Within r²SCAN+rVV10 and r²SCAN, TeSe (space group P1) is found to have a highest longitudinal piezoelectric constant e of 1.56 C/m2, a maximum longitudinal piezoelectric strain coefficient of 90.5 pC/N, a largest piezoelectric shear constant d of 160 pC/N, a magnitude of d$_{h}$ of 26.8 pC/N, a maximum longitudinal g coefficient of 249 mV m/N and a maximum piezoelectric coupling k² for the thickness mode of 28.9 %.

Mg4SnSi (space group R-3m) (at 600 K) was studied in DFT (r2SCAN), where its upper cut-off frequency enclosing 50% of the integrated spectral thermal conductivity κ(ω) equals 64 cm⁻¹ and its upper cut-off frequency enclosing 90% of the integrated spectral thermal conductivity κ(ω) equals 203 cm⁻¹.

Within r²SCAN+rVV10, γ-In$_{2}$Se$_{3}$ is found to have a highest lattice vibrational frequency of 241 cm⁻¹, a zone-center wavenumber ν$_{LO}$ of the highest longitudinal mode of 241 cm⁻¹, a phonon band centre of 132 cm⁻¹, a first-moment Debye temperature of 253 K, a widest phononic band gap of 9 cm⁻¹ and a phonon zero-point energy E$_{ZP}$ of 24.5 meV atom⁻¹.

Within DFT (r2SCAN), CdSbP (space group C2) is found to have a refractive index for light polarized along the b axis of 3.592, a refractive index n for polarisation along θ = 55° from z, φ = 0° from x of 3.838 and a refractive index n for polarisation along θ = 35° from z, φ = 180° from x of 4.404.

HgCdS$_{2}$ (space group P$\bar{4}$m2) was studied in r²SCAN+rVV10, where its formation energy relative to the convex hull equals 26 meV atom⁻¹, its cohesion energy equals 2.54 eV atom⁻¹, its density equals 6.19 g cm⁻³ and its E$_{form}$ (SOC) equals -0.493 eV atom⁻¹.

Within DFT (r2SCAN), Cu3MoO3F3 (space group R3) is found to have a formation energy relative to the convex hull of 93 meV atom⁻¹, a cohesion energy of 4.42 eV atom⁻¹ and a density of 5.44 g cm⁻³.

CuAsO$_{4}$ (space group C2/m) (T/K = 600) was studied in r²SCAN+rVV10, where its lattice thermal conductivity κ$_{L}$ equals 20 W/m-K, its lattice thermal conductivity κ$_{l}$ in the absence of isotopic disorder equals 20 W/m-K, its lattice thermal conductivity including grain-boundary scattering (100 nm grains) equals 14 W/m-K, its phononic thermal diffusivity equals 5.5 mm²/s, its volumetric heat capacity at constant volume equals 3.56 MJ/(m³ K) and its anharmonic linewidth/frequency (heat-capacity-weighted, %) equals 2.0.

Within DFT (r2SCAN), FeSi$_{4}$P$_{4}$ (space group P1) (T/K = 600) is found to have a lattice thermal conductivity κ$_{L}$ of 19 W/m-K, a lattice thermal conductivity κ$_{l}$ in the absence of isotopic disorder of 20 W/m-K, a lattice thermal conductivity including grain-boundary scattering (100 nm grains) of 11 W/m-K, a phononic thermal diffusivity of 7.9 mm²/s, a volumetric heat capacity at constant volume of 2.45 MJ/(m³ K) and an anharmonic linewidth/frequency (heat-capacity-weighted, %) of 0.68.

Ga$_{2}$SiF$_{6}$ (space group Pnnm) was studied in DFT (r2SCAN), where its F$_{vib}$ including zero-point energy at 50 K equals 54 meV atom⁻¹, its F$_{vib}$ including zero-point energy at 100 K equals 50 meV atom⁻¹, its F$_{vib}$ including zero-point energy at 200 K equals 33 meV atom⁻¹, its F$_{vib}$ including zero-point energy at 298 K equals 7 meV atom⁻¹, its F$_{vib}$ including zero-point energy at 600 K equals -108 meV atom⁻¹ and its F$_{vib}$ including zero-point energy at 1000 K equals -318 meV atom⁻¹.

NH$_{4}$I phase III was studied in r²SCAN+rVV10, where its root-mean-square displacement of N along one axis at 0 K equals 0.084 Å, its root-mean-square displacement of H along one axis at 0 K equals 0.159 Å and its root-mean-square displacement of I along one axis at 0 K equals 0.050 Å.

Holes in rutile MgF2 (space group P42/mnm) was studied in HSE06 with spin–orbit coupling, where its Seebeck coefficient S at T = 900 K and doping concentration 1e+18 cm⁻³ equals 812 μV K⁻¹, its Seebeck coefficient S at T = 900 K and doping concentration 1e+19 cm⁻³ equals 614 μV K⁻¹, its Seebeck coefficient S at T = 900 K and doping concentration 1e+20 cm⁻³ equals 417 μV K⁻¹ and its Seebeck coefficient S at T = 900 K and doping concentration 1e+21 cm⁻³ equals 234 μV K⁻¹.

CuFeCr$_{4}$Se$_{8}$ (space group F$\bar{4}$3m) was studied in DFT (r2SCAN), where its E$_{f}$ equals -0.7 eV atom⁻¹.

Within r²SCAN with spin–orbit coupling, CaCdGe (space group P$\bar{6}$2m) (remark: The undoped crystal's own electrons and holes change the coefficient by 10 μV/K or more up to 10²⁰ per cm³ at 300 K, up to 10²⁰ at 600 K and up to 10²⁰ at 900 K, and the second set's often at heavier doping and lower temperature too. Those values, of which some even have their sign reversed, hang on the overlap, and on giving electrons and holes the same relaxation time. r2SCAN can close a real gap. HSE06 gives these bands no gap) is found to have a Seebeck coefficient at zero doping and T = 300 K of -21 μV K⁻¹, a Seebeck coefficient at zero doping and T = 600 K of -65 μV K⁻¹ and a Seebeck coefficient at zero doping and T = 900 K of -80 μV K⁻¹.

Within PBEsol with spin–orbit coupling, Nb$_{2}$Sn (space group I4/mmm) is found to have a T$_{c}$ using a Morel–Anderson pseudopotential μ* of 0.10 of 0.11 K and a T$_{c}$ using a Morel–Anderson pseudopotential μ* of 0.16 of 0.00 K.

Within DFT (r2SCAN), Mg$_{2}$ZnN$_{2}$ (space group I4/mmm) (T/K = 600) is found to have a median mean free path of heat-carrying phonons of 13 nm, a median v$_{g}$ of heat-carrying phonons of 4.2 km s⁻¹ and a median relaxation time of heat-carrying phonons of 3.1 ps.

Mobile holes (h⁺) in orthorhombic Ag$_{2}$SO$_{4}$ (space group Fddd) was studied in r²SCAN with spin–orbit coupling, where its Seebeck coefficient S at T = 900 K and doping concentration 1e+18 cm⁻³ equals 809 μV K⁻¹, its Seebeck coefficient S at T = 900 K and doping concentration 1e+19 cm⁻³ equals 611 μV K⁻¹, its Seebeck coefficient S at T = 900 K and doping concentration 1e+20 cm⁻³ equals 412 μV K⁻¹ and its Seebeck coefficient S at T = 900 K and doping concentration 1e+21 cm⁻³ equals 215 μV K⁻¹.

spinel CdSc$_{2}$Se$_{4}$ (T/K = 300) was studied in r²SCAN+rVV10, where its phonon frequency below which 50% of the heat is carried for a grain size of 100 nm equals 47 cm⁻¹ and its phonon frequency below which 90% of the heat is carried for a grain size of 100 nm equals 202 cm⁻¹.

N-type carriers in CaCuSF (space group P4/nmm) was studied in HSE06 with spin–orbit coupling, where its Seebeck coefficient S at T = 300 K and doping concentration 1e+18 cm⁻³ equals -366 μV K⁻¹, its Seebeck coefficient S at T = 300 K and doping concentration 1e+19 cm⁻³ equals -180 μV K⁻¹ and its Seebeck coefficient S at T = 300 K and doping concentration 1e+20 cm⁻³ equals -53 μV K⁻¹.

Within DFT (r2SCAN), Mg$_{2}$PdO$_{4}$ (space group Cmmm) (T/K = 600) is found to have an upper cut-off frequency enclosing 50% of the integrated spectral thermal conductivity κ(ω) of 150 cm⁻¹ and an upper cut-off frequency enclosing 90% of the integrated spectral thermal conductivity κ(ω) of 338 cm⁻¹.

SrMnF6 (space group R-3) was studied in r²SCAN+U and HSE06, where its ion-clamped dielectric constant equals 2.30, its ionic part of the relative permittivity equals 3.59, its index of refraction (n) equals 1.52, its birefringence Δn equals 0.015, its R (below E$_{g}$) equals 0.042 and its electronic dipole polarizability equals 8.36 Å³ per formula unit.

SiSeS (space group C2/m) was studied in hybrid DFT (HSE06), where its ion-clamped dielectric constant equals 4.25, its index of refraction (n) equals 2.06, its birefringence Δn equals 0.440, its R (below E$_{g}$) equals 0.120 and its electronic dipole polarizability equals 9.77 Å³ per formula unit.

Mobile holes (h⁺) in stannite-type Cu$_{2}$ZnGeSe$_{4}$ was studied in r²SCAN with spin–orbit coupling (remark: The undoped crystal's own electrons and holes change the coefficient by 10 μV/K or more up to 10¹⁹ per cm³ at 300 K, up to 10²⁰ at 600 K and up to 10²⁰ at 900 K, and the second set's often at heavier doping and lower temperature too. Those values, of which some even have their sign reversed, hang on the gap, and on giving electrons and holes the same relaxation time. r2SCAN usually makes a gap too narrow. HSE06 gives these bands a gap of 0.73 eV), where its Seebeck coefficient S at T = 900 K and doping concentration 1e+18 cm⁻³ equals -69 μV K⁻¹, its Seebeck coefficient S at T = 900 K and doping concentration 1e+19 cm⁻³ equals -25 μV K⁻¹, its Seebeck coefficient S at T = 900 K and doping concentration 1e+20 cm⁻³ equals 230 μV K⁻¹ and its Seebeck coefficient S at T = 900 K and doping concentration 1e+21 cm⁻³ equals 153 μV K⁻¹.

CaAu$_{2}$SnSe$_{4}$ (space group I222) was studied in r²SCAN and r²SCAN+rVV10 (remark: signs depend on the cell's orientation), where its bare electronic contribution to r$_{52}$ equals -1.00 pm/V, its bare electronic contribution to r$_{63}$ equals -1.17 pm/V and its bare electronic contribution to r$_{41}$ equals -1.39 pm/V.

UVSe$_{3}$ (space group Pnma) (T/K = 300) was studied in DFT (r2SCAN), where its median mean free path of heat-carrying phonons equals 22 nm, its median v$_{g}$ of heat-carrying phonons equals 1.7 km s⁻¹ and its median relaxation time of heat-carrying phonons equals 12 ps.

Within DFT (r2SCAN), Sn4TeS3 (space group Pm) is found to have a refractive index n for polarisation along θ = 12° from z, φ = 0° from x of 3.775, a refractive index n for polarisation along θ = 78° from z, φ = 180° from x of 3.856 and a refractive index for light polarized along the b axis of 4.073.

Within r²SCAN+rVV10, K2AsH (space group Cmcm) is found to have a root mean square displacement (RMSD) of H along the crystallographic a axis at 298 K of 0.275 Å, a root mean square displacement (RMSD) of H along the crystallographic b axis at 298 K of 0.178 Å and a square root of the c-axis mean-square displacement (MSD) of H at 298 K of 0.272 Å.

Ga$_{2}$Se$_{3}$ (space group I4$_{1}$md) was studied in r²SCAN and r²SCAN+rVV10, where its ion-clamped dielectric constant equals 5.59, its ionic part of the relative permittivity equals 2.52, its index of refraction (n) equals 2.36, its birefringence Δn equals 0.075, its R (below E$_{g}$) equals 0.164 and its electronic dipole polarizability equals 19.8 Å³ per formula unit. Experiment gives Ga2Se3 (F-43m) a refractive index of 2.7 (Wemple-DiDomenico fit to the index from reflectance below the gap). Experiment gives Ga2Se3 (phase not stated) an electronic permittivity of 8.9.

La$_{3}$MnGaS$_{7}$ (space group P6$_{3}$) (T/K = 600) was studied in DFT (r2SCAN), where its upper cut-off frequency enclosing 50% of the integrated spectral thermal conductivity κ(ω) equals 35 cm⁻¹ and its upper cut-off frequency enclosing 90% of the integrated spectral thermal conductivity κ(ω) equals 79 cm⁻¹.

Within HSE06 with spin–orbit coupling, n-type carriers in Hg$_{2}$CdSeS$_{2}$ (space group Cmc2$_{1}$) is found to have a Seebeck coefficient S at T = 600 K and doping concentration 1e+18 cm⁻³ of -270 μV K⁻¹ and a Seebeck coefficient S at T = 600 K and doping concentration 1e+19 cm⁻³ of -112 μV K⁻¹.

MgZnSnSe4 (space group I-4) was studied in r²SCAN+rVV10 and r²SCAN, where its conduction-band Fröhlich electron–phonon coupling constant equals 0.531, its conduction-band polaron binding energy equals 15 meV, its electron polaron effective mass equals 0.23 mₑ, its Frohlich coupling strength for holes equals 1.03, its binding energy of the hole polaron equals 29 meV and its effective mass of the hole polaron equals 0.92 mₑ.

Within r²SCAN+rVV10, Ca$_{3}$BiTe (space group Cmce) (T/K = 600) is found to have a κ$_{L}$ along a of 0.50 W/m-K, a κ$_{L}$ along b of 0.76 W/m-K and a LTC along the c-axis of 0.71 W/m-K.

Within DFT (r2SCAN), tetragonal scheelite BiVO$_{4}$ (space group I4$_{1}$/a) is found to have a wavenumber ν̃ of the most intense IR line of 704 cm⁻¹, an integrated intensity of the strongest infrared absorption band of 5230 km/mol, a total intensity of the IR-active modes of 9478 km/mol and a wavenumber of the highest-lying longitudinal polar phonon of 887 cm⁻¹.